In the lab, unstrained Mn2AlB2 (Cmmm) shows a volume of 9.35 Å³/atom (diffraction). According to r²SCAN, manganese aluminum boride MAB phase (space group Cmmm, No. 65) (+2% uniaxial strain along [001]) has a mean atomic volume of 9.0 Å³/atom.

At the PET-OMat-S (machine-learned potential) level, CaCdMg$_{4}$Cu$_{4}$ (space group P-1, No. 2) shows a mean atomic volume of 19.4 Å³/atom.